Simulation summary

[GGA-PBEsol] zincblende BP (space group F-43m, #216), uniaxially strained by -4.5% along [111], zero transverse strain (remark: without LO-TO splitting): highest zone-center phonon = 875 cm-1 [expt.: unstrained BP (zinc blende, F-43m): highest zone-centre phonon = 794 cm⁻¹ (300 K, Raman scattering)]
[LDA] HgSSeZn (space group R3m, #160), biaxially strained by +3% in the (0001) plane, cell otherwise fixed (remark: without LO-TO splitting): highest zone-center phonon = 260 cm-1
[PBE+D3(BJ)] Bi2SSeTe, ultrathin sheet, strained +1.5% along both in-plane axes (remark: without LO-TO splitting): highest zone-center phonon = 222 cm-1
[GGA-PBEsol] Al3AsP2 (space group P3m1, #156), -1% [0001] uniaxial strain (remark: without LO-TO splitting): highest zone-center phonon = 439 cm-1
[PBE+D3(BJ)] CuAl2 (space group I4/mmm) (remark: without LO-TO splitting): highest zone-center phonon = 297 cm-1
[GGA-PBEsol] C15 HfNi2 (remark: without LO-TO splitting): highest zone-center phonon = 360 cm-1
[revPBE+D3(BJ)] AgAlSSe (space group R3m), +1.5% biaxial strain in the (0001) plane (remark: without LO-TO splitting): highest zone-center phonon = 547 cm-1
[PET-OMat-S (machine-learned potential)] Cs4SnS4 (space group P-43m) (remark: without LO-TO splitting): highest zone-center phonon = 304 cm-1
[GGA-PBEsol] Al3InSb4 (space group Amm2, #38) (remark: without LO-TO splitting): highest zone-center phonon = 321 cm-1
[rigid-ion Morse (force field)] Mg4GeSnO8 (space group P3m1) (remark: without LO-TO splitting): highest zone-center phonon = 880 cm-1
[MACE-MPA-0 (machine-learned potential)] AuCuO2Rb6 (space group P-6m2, #187) (remark: without LO-TO splitting): highest zone-center phonon = 314 cm-1
[GGA-PBE] Nb2AsP (space group Imm2), -1% uniaxial strain along [100] (remark: without LO-TO splitting): highest zone-center phonon = 370 cm-1
[SevenNet-0 (machine-learned potential)] CaFeH6Mg (space group F-43m, #216), +0.75% isotropic strain within the (110) plane (remark: without LO-TO splitting): highest zone-center phonon = 2008 cm-1
[r²SCAN] GeSi3 (space group Pmc21), +6.75% shear strain between [001] and [100] (remark: without LO-TO splitting): highest zone-center phonon = 496 cm-1 [expt.: Si0.75Ge0.25 (diamond-type random alloy, Fd-3m): highest zone-centre phonon = 502 cm⁻¹ (film, 300 K, Raman scattering)]
[SevenNet-0 (machine-learned potential)] KLaO4Ru (space group I4mm, #107) (remark: without LO-TO splitting): highest zone-center phonon = 505 cm-1
[MACE-MPA-0 (machine-learned potential)] C2Ga2P (space group I4/mmm, #139) (remark: doubtful: it relaxed to a cell whose proportions differ from the given one's by over 8%; without LO-TO splitting): highest zone-center phonon = 773 cm-1